First-principles data

Experiment gives Al3Zr (I4/mmm) a volume of 17.26 Å³/atom (diffraction). EAM (force field) predicts that tetragonal Al$_{3}$Zr has a volume per atom of 18 Å^3/atom.
DFT-PBE predicts that a (11$\bar{2}$0) slab of Hf$_{2}$CN in R$\bar{3}$m, no. 166 (6.4-Å-thick slab) (remark: doubtful: it includes the strain energy of another functional's geometry) has an E$_{surf}$ of 3.3 J m-2.